| formula | symmetry | system | functional | remark | result | experiment |
|---|---|---|---|---|---|---|
| Ba3Au2 | R-3 | +1% biaxial strain in the (0001) plane | DFT (PBEsol) | - | volume 36 Å^3/atom | - |
| Cd2SSe | R-3m | - | DFT (PBE) | - | volume 22 Å^3/atom | - |
| BAlSb$_{2}$ | #156 | - | PW91 | - | density of states N(E) averaged over approximately E$_{F}$ ± 0.2 eV 0.099 states/eV per atom | - |
| 4H-SiC | P63mc | +4.5% biaxial strain in the (0001) plane | GFN1-xTB (tight binding) | - | strain energy 64.21 meV atom⁻¹; average in-plane normal stress (+ tensile, − compressive) 18.71 GPa | - |
| Ta3SeI7 | P63mc | at 2 GPa | optB88-vdW | - | calculated smallest valence-to-conduction band gap at the same k-point 0.618 eV | - |
| rutile VO2 | P42/mnm | - | HSE03 | - | largest atomic spin magnetic moment 1.035 Bohr magnetons | - |
| ReMoV$_{2}$S$_{8}$ | - | 2D form, +1.5% uniaxial strain in its plane, at right angles to a shortest lattice vector | DFT (PBEsol) | - | WF 5.9 eV | - |
| α-AlTi$_{3}$C$_{2}$ | - | +2% uniaxial strain along [11-20] | DFT (PBE) | - | density of states N(E) averaged over approximately E$_{F}$ ± 0.4 eV 0.325 states/eV per atom; strain energy 4.928 meV atom⁻¹; σ (uniaxial, tension positive) 6.160 GPa | - |
| Hf3Zr2N5 | R-3m | -1.5% biaxial strain in the (0001) plane | vdW-DF-C09 | - | volume 12 Å^3/atom | - |
| Sn$_{3}$CuAu$_{2}$ | #12 | - | PET-MAD-S 1.6 (machine-learned potential) | - | lowest zone-centre optic mode frequency (negative when imaginary) 34.44 cm⁻¹ | - |
| PtMnSi | F-43m | - | DFT (PBEsol) | - | volume 16 Å^3/atom | - |
| HfSi$_{3}$O$_{8}$ | #10 | - | SevenNet-l3i5 (machine-learned potential) | - | volume 9 Å^3/atom | - |
| γ′-AlNi3 | Pm-3m | - | DFT (PBE) | - | net magnetization 0.1 Bohr magnetons per atom | saturation moment per atom = 0.0563 μB (magnetization measurement) |
| Ni$_{2}$Pd$_{2}$SiGe$_{3}$ | #6 | +3.6% biaxial strain in the (001) plane | DFT (PBE) | - | maximum distance from Ge to its first-shell neighbors 2.894 Å; strain along the (001) plane normal -4.206 % | - |
| SnSi$_{5}$Ge$_{6}$ | #25 | -0.75% uniaxial strain along [010] | DFT (PBEsol) | - | strain energy 0.513 meV atom⁻¹; σ (uniaxial, tension positive) -0.975 GPa | - |
| BiCuK$_{2}$Br$_{6}$ | #225 | at 4 GPa | PET-MAD-S 1.6 (machine-learned potential) | - | lowest zone-centre optic mode frequency (negative when imaginary) -51.68 cm⁻¹ | - |
| Sn$_{2}$CGe | #186 | - | DFT (PBE) | - | formation energy per atom 0.6 eV per atom | - |
| ZrGe$_{3}$O$_{8}$ | #21 | +0.5% biaxial strain in the (001) plane | HSE06@PBE | - | calculated energy band gap 3.9 eV | - |
| Sn2GeSiO8 | C2 | +3% uniaxial strain along [100] | RPBE | - | strain energy 0.865 meV atom⁻¹; σ (uniaxial, tension positive) 0.569 GPa | - |
| SnHfPb$_{2}$O$_{6}$ | #25 | - | DFT (PBEsol) | doubtful: it includes the strain energy of another functional's geometry | formation energy per atom -2.1 eV per atom | - |
| FeCrZn$_{2}$O$_{5}$ | #194 | - | PBE+U | - | volume 12 Å^3/atom | - |
| NiAs-type MoN | #194 | -0.8% biaxial strain in the (10-10) plane | DFT (PBEsol) | - | volume 10 Å^3/atom | unstrained MoN (P63mc): volume = 10.01 Å³/atom (diffraction) |
| GaSc$_{5}$N$_{6}$ | #12 | - | HSE06 hybrid DFT | - | calculated energy band gap 1.3 eV | - |
| Heusler SnNi$_{2}$Li | - | - | DFT (PBE) | - | density of states N(E) averaged over approximately E$_{F}$ ± 0.2 eV 0.636 states/eV per atom; mean magnitude of the group velocity on the Fermi surface 5.216 10⁵ m/s; shear modulus (VRH average) 26.36 GPa; Hill-averaged Young's modulus 73.25 GPa; stiffness matrix element C11 115.5 GPa; stiffness matrix element C12 108.0 GPa | - |